hexagonal LaBr3 in P63/m
functional: HSE06
calculated VBM–CBM gap: 4.7 eV
expt.: band gap 5.9 eV

CsCd2PBr2 in P-4m2
functional: HSE06
calculated VBM–CBM gap: 2.3 eV

Cs3CuF5 in C2/c
functional: r2SCAN
calculated VBM–CBM gap: 2.0 eV

sulvanite-type Cu3TaS4
functional: DD-r2SCANH with spin-orbit coupling
calculated VBM–CBM gap: 3.2 eV
expt.: optical gap 2.7 eV (at an unstated temperature, by optical absorption)

Ca3TeO6 in R3
functional: r2SCAN
calculated VBM–CBM gap: 4.2 eV

RbTl2F7 in I4/mmm
functional: r2SCAN
calculated VBM–CBM gap: 2.2 eV

Ac3HfAs5 in P63/mcm
functional: PBEsol
calculated VBM–CBM gap: 0.0 eV

LuFeO2(OH)2 in Cc
functional: r2SCAN+U
calculated VBM–CBM gap: 2.9 eV

CaMgZnAs2 in P2/m
functional: an optimally tuned hybrid with spin-orbit coupling
calculated VBM–CBM gap: 1.5 eV

InOCl in Pmmn
functional: rev-vdW-DF2
calculated VBM–CBM gap: 2.3 eV

MgMoO3(SeO3) in P213
functional: HSE06
calculated VBM–CBM gap: 5.0 eV

NaTlSe2 in I-42d
functional: HSEsol
calculated VBM–CBM gap: 1.5 eV